YBiO4 (space group C2/c) by PBEsol => volume 13.0 Å³/atom
MgBi2O6 (space group C2/m) by AM05 => volume 14.2 Å³/atom
In3GaN2As2 (space group Cm), +0.5% biaxial strain in the (010) plane by PBEsol => computed band gap 0.00 eV
KNa₄CuO₂Se (space group P4/mmm, No. 123) by MACE-MPA-0+D3(BJ) (machine-learned potential) => bulk modulus 30 GPa
TaWPd₆ (space group Cmmm, No. 65) by PBEsol => density of states within about 0.4 eV of the Fermi level 0.498 states/eV per atom, shear modulus (Hill average) 105.8 GPa, Young's modulus (Hill average) 278.3 GPa, highest zone-centre vibration of the computed cell 240.8 cm⁻¹, energy of mixing from TaPd3 and WPd3 in the I4/mmm structure -5.728 meV/atom, Poisson's ratio (Hill average) 0.315
RhNiP (space group F-43m) by r2SCAN => energy of formation -0.67 eV/atom
ordered Ba₀.₅Sr₀.₅Ag₂ (space group Immm, No. 71) by r2SCAN => density 6.436 g/cm³, mean distance to the nearest neighbour 3.001 Å, lattice constant a 4.796 Å, lattice constant b 8.327 Å, lattice constant c 8.481 Å, mean distance from the Ag site to its 3 nearest neighbours 2.774 Å
CoAlSi (space group P2₁/m, No. 11) by PBEsol => longitudinal speed of sound in a polycrystal 7.490 km/s, transverse speed of sound in a polycrystal 4.216 km/s, elastic Debye temperature 588.8 K
GaP (space group P42/mnm) by MACE-MPA-0 (machine-learned potential) => volume 21.9 Å³/atom; vs expt.: GaP (F-43m): volume = 20.24 Å³/atom (diffraction)
MgHg₃S₂Te₂ (space group Pm, No. 6), +0.8% isotropic strain within the (001) plane by HSE06 => computed smallest direct gap 0.464 eV
TaCo₂Al (space group Fm3̄m, No. 225), -0.75% axial strain in the [110] direction by SevenNet-0 (machine-learned potential) => volume 13.2 Å³/atom
RbTlIn2Cl4 (space group P2/m), +3.6% biaxial strain in the (010) plane by DD-RSH-CAM => computed band gap 3.74 eV
LaYMo₂N₆ (space group Amm2, No. 38), -0.75% isotropic strain within the (010) plane by PBEsol => volume 13.9 Å³/atom
Mo3WO12 (space group Pm) by PBEsol (remark: doubtful) => mean electronic relative permittivity 6.036, long-wavelength refractive index (mean over directions) 2.457
Y₂SnS₄ (space group C2/m, No. 12) by PBEsol => lowest optical phonon at the zone centre (negative if imaginary) 46.49 cm⁻¹, mean electronic relative permittivity 8.265, long-wavelength refractive index (mean over directions) 2.875
Ag4TeSe5 (space group I4/m) by r2SCAN (remark: without LO-TO splitting) => top optical phonon 156 cm-1